Calculations on an ultrathin sheet of zirconium(IV) sulfide with PET-OMat-S (machine-learned potential) (remark: without LO-TO splitting) yield a highest zone-center phonon frequency of 335 cm⁻¹. Calculations on HfTiCN (space group P4/mmm) (under biaxial strain of +1% in the (001) plane) with PBEsol (remark: without LO-TO splitting) yield a highest zone-center phonon frequency of 651 cm⁻¹. Calculations on AlInPAs (space group R3m) (under biaxial strain of +3% in the (0001) plane) with PBEsol (remark: without LO-TO splitting) yield a highest zone-center phonon frequency of 350 cm⁻¹. Calculations on B4AsN3 (space group P-43m) with MACE-MPA-0 (machine-learned potential) (remark: without LO-TO splitting) yield a highest zone-center phonon frequency of 826 cm⁻¹. With PBEsol, we obtain for GaIn2PAs2 (space group P3m1) (ε = +3% along [0001], all other strain components zero) (remark: without LO-TO splitting) a highest zone-center phonon frequency of 298 cm⁻¹. Calculations on Ti5Hf3N8 (space group P4/mmm) with SevenNet-l3i5 (machine-learned potential) (remark: without LO-TO splitting) yield a highest zone-center phonon frequency of 583 cm⁻¹. With PBEsol, we obtain for AlCu (space group P-6m2) (+1% uniaxial strain along [1-100]) (remark: without LO-TO splitting) a highest zone-center phonon frequency of 335 cm⁻¹. With PBE, we obtain for SnMg4SiO8 (space group F-43m) (remark: without LO-TO splitting) a highest zone-center phonon frequency of 757 cm⁻¹. Calculations on zirconium oxide (space group P4_2/mnm) (in the unit cell of TiO2) with PBE (remark: without LO-TO splitting) yield a highest zone-center phonon frequency of 987 cm⁻¹. As measured, unstrained ZrO2 (monoclinic, P21/c) has a highest zone-centre phonon of 753 cm⁻¹ (powder, Raman spectroscopy). With SevenNet-0 (machine-learned potential), we obtain for ZnCa3S4 (space group Pm-3m) (remark: without LO-TO splitting) a highest zone-center phonon frequency of 265 cm⁻¹. With PBE, we obtain for SiGe (space group Pmma) (remark: without LO-TO splitting) a highest zone-center phonon frequency of 467 cm⁻¹. Experiment gives Si0.5Ge0.5 (diamond-type random alloy, Fd-3m) a highest zone-centre phonon of 490 cm⁻¹ (film, 300 K, Raman scattering). With MACE-MPA-0 (machine-learned potential), we obtain for PbSi2N4 (space group Pm) (remark: without LO-TO splitting) a highest zone-center phonon frequency of 849 cm⁻¹. With SevenNet-0 (machine-learned potential), we obtain for Al2LuScO6 (space group P4/mmm) (remark: without LO-TO splitting) a highest zone-center phonon frequency of 880 cm⁻¹. With PBEsol, we obtain for Al4Sb3N (space group P-43m) (remark: without LO-TO splitting) a highest zone-center phonon frequency of 482 cm⁻¹. With PET-MAD-S 1.6+D3(BJ) (machine-learned potential), we obtain for Hf2SnO6 (space group P-3m1) (at 7.5 GPa) (remark: without LO-TO splitting) a highest zone-center phonon frequency of 621 cm⁻¹. With PET-OMat-S (machine-learned potential), we obtain for NiPdSi2 (space group Pmn2_1) (remark: without LO-TO splitting) a highest zone-center phonon frequency of 415 cm⁻¹. With SevenNet-0 (machine-learned potential), we obtain for AgLuOS (space group I-4m2) (remark: without LO-TO splitting) a highest zone-center phonon frequency of 377 cm⁻¹. Calculations on InLiOTe (space group Pmm2) (under biaxial strain of -1.5% in the (001) plane) with PBE (remark: without LO-TO splitting) yield a highest zone-center phonon frequency of 401 cm⁻¹. Calculations on GeSi2 (space group C2/m) (under biaxial strain of +1.5% in the (001) plane) with Tersoff (force field) (remark: without LO-TO splitting) yield a highest zone-center phonon frequency of 516 cm⁻¹. Calculations on hafnium ditelluride (space group P-3m1) with PBE+D3(BJ) (remark: without LO-TO splitting) yield a highest zone-center phonon frequency of 184 cm⁻¹. Calculations on Ba6SnPbO2 (space group Fm-3m) with SevenNet-0 (machine-learned potential) (remark: without LO-TO splitting) yield a highest zone-center phonon frequency of 274 cm⁻¹. Calculations on AlB2-type ScB2 (space group P6/mmm) (-1% uniaxial strain along [1-100]) with PBEsol (remark: without LO-TO splitting) yield a highest zone-center phonon frequency of 805 cm⁻¹. Calculations on AgLiCl2 (space group R3m) with PBEsol (remark: without LO-TO splitting) yield a highest zone-center phonon frequency of 338 cm⁻¹. With PET-OMat-S (machine-learned potential), we obtain for Al2Ga3In3P8 (space group P3m1) (remark: without LO-TO splitting) a highest zone-center phonon frequency of 438 cm⁻¹. With PET-OMat-S (machine-learned potential), we obtain for NbTiS4 (space group Cmmm) (remark: without LO-TO splitting) a highest zone-center phonon frequency of 395 cm⁻¹. With PBE, we obtain for tetragonal perovskite strontium hafnate (remark: without LO-TO splitting) a highest zone-center phonon frequency of 803 cm⁻¹. Calculations on AgLi2As (space group Cmcm) with MACE-MPA-0 (machine-learned potential) (remark: without LO-TO splitting) yield a highest zone-center phonon frequency of 362 cm⁻¹. With LDA, we obtain for RuNi (space group P4/mmm) (remark: without LO-TO splitting) a highest zone-center phonon frequency of 250 cm⁻¹. Calculations on zirconium mononitride (space group P6_3/mmc) (ε = -3% along [1-100], all other strain components zero) with SevenNet-l3i5 (machine-learned potential) (remark: without LO-TO splitting) yield a highest zone-center phonon frequency of 767 cm⁻¹. Calculations on TiScSnLaO6 (space group F-43m) with SevenNet-0 (machine-learned potential) (remark: without LO-TO splitting) yield a highest zone-center phonon frequency of 817 cm⁻¹. Calculations on GaGe (space group F-43m) (in the unit cell of SnGe) with PET-OMAD-S (machine-learned potential) (remark: without LO-TO splitting) yield a highest zone-center phonon frequency of 82 cm⁻¹. With PET-MAD-S 1.6 (machine-learned potential), we obtain for NaLuSSe (space group I4_1md) (remark: without LO-TO splitting) a highest zone-center phonon frequency of 265 cm⁻¹.